Computed values

monoclinic TeI2 (space group No. 12) by r²SCAN+rVV10 → hole mass in the heaviest direction 4.58 mₑ, holes' distance to the next band at their edge 1.92 eV, electrons' least distance to the next band, among the states near their edge 0.10 eV, holes' least distance to the next band, among the states near their edge 1.47 eV, mean mass of the heavier carrier 0.91 mₑ
KI5O12 (space group C2) by r²SCAN → volume 17.2 Å³/atom
tetragonal VO5P (space group No. 85), temperature: 300 by Boltzmann equation in PET-MAD, on a structure that the potential relaxed and DFT didn't → share of the lattice thermal conductivity that is tunnelling between modes at 300 K by the Boltzmann equation in a learned potential 4 %, share of the heat-carrying phonons' scattering that is by four-phonon collisions at 300 K by the Boltzmann equation in a learned potential 8 %, free path beyond which half of the heat is carried at 300 K by the Boltzmann equation in a learned potential 27.5 nm
YIrSe3 (space group Cmcm) by r²SCAN → calculated least direct gap 0.48 eV
rhombohedral Ta-Pt-Ga-Al compound Ta2Pt2GaAl (space group No. 160) by HSE06 → formation energy -0.79 eV/atom
rhombohedral Ti2CN (space group No. 166) by r²SCAN → resistivity at 300 K of a square wire 8 nm wide in r2SCAN 24.1 μΩ cm
orthorhombic Mg3V2O8 (magnesium vanadium oxide) (space group No. 64) by r²SCAN → density 3.52 g/cm³, energy above competing phases -28 meV/atom, cohesive energy 5.70 eV/atom [measured: density 3.473 g/cm³ (orthorhombic, calculated from X-ray cell)]
CrB-type CaSi (space group No. 63), compare: elements by RPBE → volume in RPBE 24.54 Å³ per atom, formation energy in RPBE -0.504 eV per atom [measured: volume 24.22 Å³/atom (diffraction), formation enthalpy -99.2 kJ/mol (give or take 0.023, at 298 K, from vapour pressures by Knudsen effusion)]
MgHfBi (space group P4/nmm) by r²SCAN → density 9.48 g/cm³, energy above competing phases 16 meV/atom, cohesive energy 3.75 eV/atom, states at Fermi level 0.33 per eV per atom
rhombohedral LuYB2O6 (space group No. 148) by r²SCAN → electron effective mass 1.18 m_e
MgZrF6 (space group Fm-3m) by HSE06 → calculated band gap 9.15 eV
rhombohedral ScGaF6 (scandium gallium fluoride) (space group No. 148) by r²SCAN → magnetic moment 0.00 μB/atom
orthorhombic Fe4ZnB4 (iron zinc boride) (space group No. 71) by r²SCAN → mean linear thermal expansion at 300 K in the full quasi-harmonic approximation by r2SCAN 9.0 10⁻⁶/K, share of the positive part of the expansion at 300 K that modes with a negative Grüneisen parameter cancel, by r2SCAN 0.0 %
hexagonal InNbTe2 (indium niobium telluride) (space group No. 187) by r²SCAN, for the best-conducting or the mean polarisation → energy of the lowest plasmon for the best-conducting or the mean polarisation 6.93 eV
CdSiP2 (space group Pca21) by r²SCAN+rVV10 → formation energy -0.28 eV/atom [measured: CdSiP2 (I-42d): formation enthalpy -108.8 kJ/mol]
AgScS2 (space group Fd-3m) by r²SCAN → formation energy -1.40 eV/atom
AgCd2InS4 (space group Pmn21) by r²SCAN (remark: without LO-TO splitting) → highest zone-center phonon 319 cm-1
rhombohedral PbTl2GeI6 (space group No. 146) by HSE06 → calculated least direct gap 2.01 eV
tetragonal SnBaTeS (space group No. 99) by r²SCAN+rVV10 with independent particles and HSE06's gap → electronic permittivity by independent particles 15.38, spread of the onset of absorption between polarisations 0.39 eV, limiting solar efficiency of a film 500 nm thick 23.2 %, absorption coefficient at 589 nm 76.05 per μm
monoclinic Tl2TeO3 (space group No. 14) by r²SCAN → electronic permittivity by r2SCAN 5.50
orthorhombic NaOCN (space group No. 62) by r²SCAN → density 1.97 g/cm³, cohesive energy 5.13 eV/atom
orthorhombic K2ZnO2 (potassium zinc oxide) (space group No. 72) by HSE06 → calculated least direct gap 3.71 eV
orthorhombic MoO2Cl2·H2O (space group No. 31) by r²SCAN, of the electrons alone, at long wavelengths → birefringence 0.293, refractive index 1.889
rhombohedral La-Hg-Cd-Zn compound La2Hg6Cd8Zn3 (space group No. 166), spin polarization neglected by r²SCAN → calculated band gap 0.00 eV
orthorhombic GeBrCl (space group No. 62) by HSE06 → calculated band gap 3.48 eV
cubic Pd-Ga compound PdGa2 (space group No. 225) by r²SCAN → density 7.87 g/cm³, cohesive energy 3.70 eV/atom, states at Fermi level 0.351 per eV per atom
monoclinic PbLa2S4 (lead lanthanum sulfide) (space group No. 9) by r²SCAN+rVV10 → volume 24.1 Å³/atom
elpasolite Cs2NaYF6 (space group Fm-3m) by HSE06 → magnetic moment 0.00 μB/atom
rhombohedral LiSbS2 (space group No. 148) by r²SCAN, of the electrons alone, at long wavelengths → refractive index 2.689, birefringence 0.373
rhombohedral VTiCN (space group No. 160) by r²SCAN → formation energy -1.18 eV/atom
hexagonal LiNbTe2 (lithium niobium telluride) (space group No. 194) by PET-OMAD → rise of pressure for each kelvin at fixed volume and 300 K by a learned potential 1.52 MPa/K
orthorhombic Zr2ScO5Br (space group No. 31) by r²SCAN+D4 → volume 14.2 Å³/atom